With PBEsol, we obtain for L21 AuAgZn2 (+2.4% (001) biaxial strain) (remark: without LO-TO splitting) a highest optical phonon frequency at Γ of 156 cm-1.
Calculations on orthorhombic Ti2V2Si3Ge (space group Pmmm) with PBE yield a mean density of states in a window of roughly ±0.2 eV centred on E_F of 0.663 states/eV per atom.
Calculations on tetradymite-type Sb2SeTe2 (uniaxial [0001] strain of +3.6%) with PBE+D3(BJ) yield a calculated band gap of 0.00 eV. As measured, unstrained Sb2SeTe2 (R-3m) has a band gap of 0.34 eV (296 K, optical transmission).
With PBEsol, we obtain for wurtzite AlP (space group P63mc) a ΔH_f of -0.58 eV atom⁻¹. In experiments on AlP (F-43m), the formation enthalpy is -166.5 kJ/mol, or -0.8628 eV/atom (single crystal, 298 K).
Calculations on cubic Ti3AlB (space group Pm-3m) (with the lattice vectors of Ti3AlC) with AM05 yield a mean density of states in a window of roughly ±0.2 eV centred on E_F of 0.561 states/eV per atom.
Calculations on orthorhombic SiO2 (space group Fddd) (+1% (001) biaxial strain) with PBEsol yield a largest Si–ligand distance in the first coordination shell of 1.628 Å and a lattice strain perpendicular to the (001) planes of -1.183 %.
Calculations on CdZnSSe (space group P-6m2) (on the lattice of PbZnSSe) with r2SCAN (remark: doubtful: the gap is so narrow that the bands may be crossed or inverted) yield a calculated band gap of 0.10 eV. In experiments on Cd0.5Zn0.5S0.5Se0.5 (wurtzite, P63mc), the band gap is 2.45 eV (film, 300 K, optical transmission).
Calculations on monoclinic BiSbSe2Te (space group P2/m) with PET-MAD-S 1.6+D3(BJ) (machine-learned potential) yield an atomic volume of 29.7 Å3/atom.
With GLLB-SC, we obtain for trigonal ordered In0.375Al0.625N (space group P3m1) (applied [1-100]–[0001] shear of +2.25%) a calculated band gap of 1.18 eV.
With PBEsol, we obtain for oldhamite (CaS) (uniaxial [001] strain of -1%) (remark: doubtful: it includes the strain energy of another functional's geometry) an energy relative to the unstrained structure of -1.635 meV/atom.
With PET-OMat-S (machine-learned potential), we obtain for trigonal Hf2NbMoN4 (space group P3m1) a Hill shear modulus of 140.9 GPa, a polycrystalline Young's modulus (Hill) of 359.3 GPa, an elastic stiffness constant C11 of 406.7 GPa, an elastic stiffness constant C12 of 131.0 GPa, an elastic stiffness constant C13 of 204.8 GPa and an elastic stiffness constant C33 of 562.4 GPa.
Calculations on zinc-blende GaP (space group F-43m) with revPBE (remark: without LO-TO splitting) yield a highest optical phonon frequency at Γ of 347 cm-1. As measured, it has a highest zone-centre phonon of 367.3 cm⁻¹ (zinc blende, 300 K, Raman scattering).